Calculated properties

When Ca₂PAt [R3̄m, rhombohedral] is calculated with HSE06, the calculated bandgap is 2.49 eV.

We ran DD-RSH-CAM on Na₂CuPS₄ [I4̄, tetragonal] and found that its calculated bandgap is 4.31 eV.

We ran PBEsol on LaPdMnGe₂ [I4̄m2, tetragonal] (+2% biaxial strain in the (110) plane, other dimensions held) and found that its calculated bandgap is 0.00 eV.

When Ta₂Al₃Pb [Fmmm, orthorhombic] is calculated with HSE06, the calculated bandgap is 0.00 eV.

In experiments on CdBiO2I (alloy, I4/mmm), the band gap is 2.52 eV (nanostructure, optical absorption edge). When CdBiO₂I [I4mm, tetragonal] is calculated with HSE06, the calculated bandgap is 2.39 eV.

We ran LDA (VWN) on Ta3Ga [Pmmn] and found that its calculated bandgap is 0.00 eV.

When LaLi4Ag2 [I4/mmm] is calculated with LDA+SOC, the calculated bandgap is 0.00 eV.

When rhombohedral LaFeO₃ [R3̄c, rhombohedral] is calculated with HSE06 (remark: doubtful), the calculated bandgap is 1.89 eV.

We ran Hartree-Fock on BaMg2As2 [I4/mmm] and found that its calculated bandgap is 6.15 eV.

We ran PBEsol+DMFT on ZrCo2Al [I4/mmm] and found that its calculated bandgap is 0.00 eV.

We ran r²SCAN+rVV10 on Ag₂InGa [P4/mmm, tetragonal] and found that its calculated bandgap is 0.00 eV.

When AgCuFe₂O₄ [P6̄m2, hexagonal] is calculated with HSE06 (remark: doubtful: the run may have ended in a false, metastable or unconverged electronic or spin state), the calculated bandgap is 2.28 eV.